Mn3Pt5 (space group P2/m), (001) biaxial strain, ε = -0.5%
functional: DFT-HSE06
net spin moment: 0.00 μB/atom

bcc Fe (space group Im-3m)
functional: WC
net spin moment: 2.07 μB/atom
measured: saturation moment per atom 2.22 μB (from saturation magnetisation)

UPt2In (space group I4/mmm), biaxially strained by +3% in the (001) plane, cell otherwise fixed
functional: LDA (VWN)
net spin moment: 0.00 μB/atom

MoCo5Si4 (space group P4/mmm), lattice parameters set to MoRu5Si4 values
functional: MS-B86bl
net spin moment: 0.43 μB/atom

LaMn2Si2N (space group Cmmm), +1% axial strain along [100] at fixed cross-section
functional: TM
net spin moment: 0.00 μB/atom

Pb4TiRuO8 (space group Cmmm)
functional: DFT-HSE06
net spin moment: 0.14 μB/atom

Sm2NiZnO6 (space group C2/m)
functional: DFT-PBEsol
net spin moment: 1.00 μB/atom

NdPt2Zn3 (space group P6/mmm)
functional: DFT-PBEsol
net spin moment: 0.59 μB/atom

Mn2Fe3Pt5 (space group P4/mmm), on the lattice of Mn2Fe3Ni5
functional: DFT-r2SCAN
remark: doubtful: it relaxed to a cell whose proportions differ from the given one's by over 8%
net spin moment: 1.80 μB/atom

SrMnAs2 (space group I4/mmm), at 1.5 GPa
functional: DFT-HSE06
net spin moment: 0.00 μB/atom

anti-ThCr2Si2-type Gd2BiO2
functional: DFT-HSE06
net spin moment: 2.80 μB/atom

Pb2CrWO6 (space group Fm-3m)
functional: DFT (LDA)
net spin moment: 0.20 μB/atom

Fe7Cr6 (space group R-3m)
functional: rMS-RPBEl
remark: doubtful
net spin moment: 0.26 μB/atom

Co3PtCu4 (space group P2/m), +1.6% biaxial strain in the (001) plane
functional: OFR2
net spin moment: 0.68 μB/atom

C36H22Br3N10 (space group P-1), under 0.5 GPa
functional: HSE06+D3(BJ)
remark: doubtful: the run may have ended in a false, metastable or unconverged electronic or spin state
net spin moment: 0.00 μB/atom

VSn4Te10 (space group P-3m1), -2% axial strain in the [11-20] direction
functional: rVV10
net spin moment: 0.12 μB/atom

RuNi5 (space group Amm2), (010) biaxial strain, ε = +2.4%
functional: DFT-HSE06
remark: doubtful: the cells may be in different spin or electronic states, so their differences needn't come from the stated change
net spin moment: 0.93 μB/atom

Co2Cu5Ni5 (space group C2/m), +1.5% biaxial strain in the (001) plane
functional: DFT-PBEsol
net spin moment: 0.46 μB/atom

A-type Ce2O3
functional: DFT-r2SCAN
net spin moment: 0.40 μB/atom

Co2Cu3Au3 (space group P2/m)
functional: vdW-DF-cx
net spin moment: 0.42 μB/atom

Ta3Co7FeAl (space group P3m1)
functional: AM05
net spin moment: 0.38 μB/atom

Pt3Ni2 (space group P-1), collinear AFM, moments changing sign from one (100) plane to the next
functional: vdW-DF2
net spin moment: 0.00 μB/atom

In3TiCu2O6 (space group C2/m)
functional: EV93
remark: doubtful
net spin moment: 0.06 μB/atom

Ni3Pt4Cu (space group P4/mmm)
functional: r2SCAN+rVV10
net spin moment: 0.52 μB/atom

HfV2In (space group P4/mmm), lattice parameters set to HfZr2In values
functional: OFR2
net spin moment: 1.08 μB/atom

MnZn2InN (space group P4/mmm)
functional: BLYP
net spin moment: 0.59 μB/atom

Fe6IrPdAl8 (space group I4/mmm)
functional: BEEF-vdW
net spin moment: 0.19 μB/atom

Heusler FeCo2Ga, (001) biaxial strain, ε = +1.6%
functional: r2SCAN+SOC
net spin moment: 1.30 μB/atom
measured: unstrained FeCo2Ga (Fm-3m): saturation moment per atom 1.29 μB (at 4.2 or 5 K)

CrAl (space group Fd-3m), +3% biaxial strain in the (110) plane
functional: DFT-r2SCAN
net spin moment: 0.00 μB/atom

Ni3Ag5 (space group Cmmm), spins ferromagnetic
functional: DFT-PBEsol
remark: doubtful
net spin moment: 0.08 μB/atom

Co3Ni2 (space group P4/mmm)
functional: DFT-HSE06
net spin moment: 1.42 μB/atom
measured: Co0.6Ni0.4 (alloy, Fm-3m): saturation moment per atom 1.33 μB

CeRu2As2 (space group I4/mmm)
functional: PBEsol+SOC
net spin moment: 0.09 μB/atom
measured: saturation moment per atom 0.234 μB (powder, in a saturating field, along c, 2 K, high-field magnetisation along the easy axis)